According to MACE-MPA-0 (machine-learned potential), rhombohedral GeSc<sub>2</sub>TiO<sub>6</sub> in #146 has a shear modulus (Hill average) of 43.09 GPa, a Young's modulus (Hill average) of 117.1 GPa, an elastic constant C11 of 198.2 GPa, an elastic constant C12 of 128.4 GPa, an elastic constant C13 of 106.3 GPa and an elastic constant C33 of 176.0 GPa. At the PBEsol level, trigonal In<sub>5</sub>GaAs<sub>6</sub> in #157 shows a shear modulus (Hill average) of 27.32 GPa, a Young's modulus (Hill average) of 70.71 GPa, an elastic constant C11 of 96.48 GPa, an elastic constant C12 of 42.49 GPa, an elastic constant C13 of 30.99 GPa and an elastic constant C33 of 113.7 GPa. According to SevenNet-l3i5 (machine-learned potential), Ag2Cu3 in R-3m has a shear modulus (Hill average) of 30.68 GPa, a Young's modulus (Hill average) of 84.50 GPa, an elastic constant C11 of 173.1 GPa, an elastic constant C12 of 100.4 GPa, an elastic constant C13 of 78.74 GPa and an elastic constant C33 of 172.0 GPa. According to PET-MAD-S 1.6 (machine-learned potential), rhombohedral ordered HgS<sub>0.5</sub>Se<sub>0.5</sub> in #166 has a shear modulus (Hill average) of 15.25 GPa, a Young's modulus (Hill average) of 42.45 GPa, an elastic constant C11 of 89.28 GPa, an elastic constant C12 of 55.40 GPa, an elastic constant C13 of 50.30 GPa and an elastic constant C33 of 96.38 GPa. At the PBE level, rock-salt SrO in Fm-3m shows a shear modulus (Hill average) of 56.26 GPa, a Young's modulus (Hill average) of 137.8 GPa, an elastic constant C11 of 160.6 GPa, an elastic constant C12 of 45.03 GPa and an elastic constant C44 of 55.26 GPa. Experiment gives it a shear modulus of 58.7 GPa, a Young's modulus of 142.3 GPa (300 K, Hill average of single-crystal elastic constants), a C11 of 175.47 GPa (rock salt, 298 K), a C12 of 45 GPa (ultrasonic pulse-echo) and a C44 of 56 GPa (single crystal, single-crystal ultrasonics). At the MACE-MPA-0 (machine-learned potential) level, MgLu2In in Fm-3m shows a shear modulus (Hill average) of 25.73 GPa, a Young's modulus (Hill average) of 66.68 GPa, an elastic constant C11 of 67.84 GPa, an elastic constant C12 of 47.75 GPa, an elastic constant C44 of 47.32 GPa and a Poisson's ratio (Hill average) of 0.296. According to MACE-MPA-0 (machine-learned potential), hexagonal Ni<sub>7</sub>Al<sub>2</sub>Sn<sub>2</sub> in #187 has a shear modulus (Hill average) of 40.76 GPa, a Young's modulus (Hill average) of 111.4 GPa, an elastic constant C11 of 229.5 GPa, an elastic constant C12 of 142.0 GPa, an elastic constant C13 of 65.78 GPa and an elastic constant C33 of 248.6 GPa. According to PET-MAD-S 1.6+D3(BJ) (machine-learned potential), rhombohedral ordered Al<sub>0.5</sub>Sc<sub>0.25</sub>In<sub>0.25</sub>N in #160 has a shear modulus (Hill average) of 150.7 GPa, a Young's modulus (Hill average) of 372.4 GPa, an elastic constant C11 of 460.1 GPa, an elastic constant C12 of 153.4 GPa, an elastic constant C13 of 90.10 GPa and an elastic constant C33 of 524.6 GPa. According to PET-OMAD-S (machine-learned potential), trigonal BAl<sub>2</sub>AsSb<sub>2</sub> in #156 has a shear modulus (Hill average) of 34.47 GPa, a Young's modulus (Hill average) of 88.02 GPa, an elastic constant C11 of 109.5 GPa, an elastic constant C12 of 40.06 GPa, an elastic constant C13 of 36.77 GPa and an elastic constant C33 of 150.2 GPa. At the spline MEAM (force field) level, open-framework Si (Si24) shows a shear modulus (Hill average) of 47.65 GPa, a Young's modulus (Hill average) of 125.2 GPa, an energy relative to the diamond structure of 181.8 meV/atom, a Poisson's ratio (Hill average) of 0.313, a Vickers hardness (empirical estimate) of 7.195 GPa and a longitudinal speed of sound in a polycrystal of 8.888 km/s. As measured, Si (Fd-3m) has a shear modulus of 67 GPa (polycrystal, 298 K), a Young's modulus of 160 GPa (300 K, nominal value), a Vickers hardness of 12 GPa and a longitudinal speed of sound of 8490 m/s (typical value). As measured, Si (cubic, Fd-3m) has a Poisson's ratio of 0.28. At the SevenNet-l3i5+D3(BJ) (machine-learned potential) level, hexagonal ordered In<sub>0.5</sub>Ga<sub>0.5</sub>Se in #186 shows a shear modulus (Hill average) of 12.22 GPa, a Young's modulus (Hill average) of 32.42 GPa, an elastic constant C11 of 66.91 GPa, an elastic constant C12 of 34.59 GPa, an elastic constant C13 of 12.96 GPa and an elastic constant C33 of 41.99 GPa. According to SevenNet-l3i5 (machine-learned potential), rhombohedral YAl<sub>2</sub>GaO<sub>6</sub> in #146 has a shear modulus (Hill average) of 79.60 GPa, a Young's modulus (Hill average) of 206.9 GPa, an elastic constant C11 of 322.8 GPa, an elastic constant C12 of 147.6 GPa, an elastic constant C13 of 91.34 GPa and an elastic constant C33 of 265.8 GPa. At the PBE+D3(BJ) level, Mg2PCl in R3m shows a shear modulus (Hill average) of 11.57 GPa, a Young's modulus (Hill average) of 31.24 GPa, an elastic constant C11 of 77.02 GPa, an elastic constant C12 of 45.80 GPa and an elastic constant C13 of 19.17 GPa. At the PBEsol level, wurtzite SiGe in P63mc shows a shear modulus (Hill average) of 55.95 GPa, a Young's modulus (Hill average) of 136.7 GPa and an energy relative to the Pmma structure of 20.80 meV/atom. According to PET-OMat-S (machine-learned potential), tetragonal ordered Sc<sub>0.5</sub>Ga<sub>0.5</sub>N in #123 has a shear modulus (Hill average) of 132.0 GPa, a Young's modulus (Hill average) of 321.7 GPa, an elastic constant C11 of 404.4 GPa, an elastic constant C12 of 53.19 GPa, an elastic constant C13 of 122.7 GPa and an elastic constant C33 of 310.8 GPa. At the MACE-MPA-0 (machine-learned potential) level, PtNi3GeSi3 in Pm shows a shear modulus (Hill average) of 68.38 GPa and a Young's modulus (Hill average) of 179.3 GPa.